Calculated properties

We ran r²SCAN on TiNiGe [R3m, rhombohedral] and found that its volume per atom is 14.4 A^3/atom.

When Ta3C2N [R-3m, rhombohedral] is calculated with PBEsol, Reuss's bound at 300 K, the BR (300 K, PBEsol) is 335.3 GPa.

We ran r²SCAN on MgZr3Pd4 [Im-3m, cubic] and found that its ΔHf is -0.60 eV atom⁻¹.

When MgPdTe [F-43m, cubic] is calculated with r²SCAN+rVV10, the net spin moment is 0.00 Bohr magnetons per atom.

When IrSbP [P213, cubic] is calculated with r²SCAN, the theoretical band gap is 0.00 eV.

When Rh4As3Te5 [R3, rhombohedral] is calculated with r²SCAN, the average energy of the filled Rh d states is -3.38 eV.

When L12 ZrIr3 [Pm-3m, cubic] is calculated with r²SCAN, the crystal density is 17.92 g/cc, the energy above the lowest-energy combination of other phases is -129 meV per atom, the cohesive energy (E_coh) is 7.57 eV atom⁻¹ and the Fermi-level density of states is 0.63 per eV per atom.

We ran PBE+D3 on H2SCl2O4 [Cm] and found that its crystal density is 2.04 g/cc.

We ran GGA-PBE on TiNbRu2 [P4/mmm, tetragonal] and found that its ΔHf is -0.46 eV atom⁻¹.

We ran GGA-PBE on Li4WO5 [P-1, triclinic] and found that its net spin moment is 0.00 Bohr magnetons per atom.

When SrLaCoMnO6 [Cm] is calculated with r²SCAN+U, the ΔHf is -2.55 eV atom⁻¹.

We ran r²SCAN on LiLa2Zn2 [P4/mbm, tetragonal] and found that its net spin moment is 0.00 Bohr magnetons per atom.

When RaCdSnTe4 [I-4, tetragonal] is calculated with r²SCAN+rVV10, the volume per atom is 39.6 A^3/atom.

We ran r²SCAN+rVV10 on Cu2GaSe2I [P-4m2, tetragonal] and found that its crystal density is 5.76 g/cc, its energy above the lowest-energy combination of other phases is 24 meV per atom and its cohesive energy (E_coh) is 3.44 eV atom⁻¹.

When NbNiB [Pnma, orthorhombic] is calculated with GGA-PBE, the theoretical band gap is 0.00 eV.

We ran G0W0 from r²SCAN on BaSeO4 [Pnma] (start: r²SCAN) and found that its smallest direct energy gap from single-shot GW with r²SCAN orbitals and eigenvalues is 7.52 eV and its offset of the smallest direct gap above the band gap in G0W0 starting from r2SCAN is 0.04 eV.

We ran r²SCAN on Li3BN2 [I41/amd] and found that its ΔHf is -0.96 eV atom⁻¹. As measured, Li3BN2 (P42/mnm) has a formation enthalpy of -534 kJ/mol, or -0.923 eV per atom (give or take 0.029).

We ran GGA-PBE on Ta2C (tantalum hemicarbide) [Pnnm, orthorhombic] and found that its theoretical band gap is 0.00 eV. In the lab, Ta2C (hexagonal L'3 type, P63/mmc) shows a band gap of 0 eV (a metal, no gap).

We ran r²SCAN+rVV10 on MnRhAs [P-62m, hexagonal] and found that its largest atom-resolved magnetic moment is 3.91 μB, its magnetization is 0.00 T, its spin polarization ratio at the Fermi energy (absolute value) is 0.0 % and its lowest energy among non-FM spin configurations, referenced to FM is -15 meV per magnetic atom. Experiment gives it an ordered moment of 3.55 μB (hexagonal Fe2P-type, for Mn, 6 K, neutron diffraction).

When NiAsP [Pmn21, orthorhombic] is calculated with GGA-PBE, the ΔHf is -0.32 eV atom⁻¹.

When Cr2O3F [Pc] is calculated with r²SCAN+U, the crystal density is 4.81 g/cc and the energy above the lowest-energy combination of other phases is 38 meV per atom.

When CsAlI4 (cesium tetraiodoaluminate) [P21/c, monoclinic] is calculated with HSEsol, the net spin moment is 0.00 Bohr magnetons per atom.

We ran r²SCAN+U ΔSCF, scaled to measurement on CaBeF4 (calcium fluoroberyllate) [I41/a, tetragonal] and found that its estimated lowest Eu²⁺ 4f→5d absorption energy is 3.30 eV.

When Tl2HgSiTe4 [I-42m, tetragonal] is calculated with r²SCAN+rVV10, the crystal density is 7.58 g/cc, the energy above the lowest-energy combination of other phases is -19 meV per atom and the cohesive energy (E_coh) is 2.79 eV atom⁻¹. Measurements on it find a density of 7.687 g/cm³ (tetragonal, X-ray density).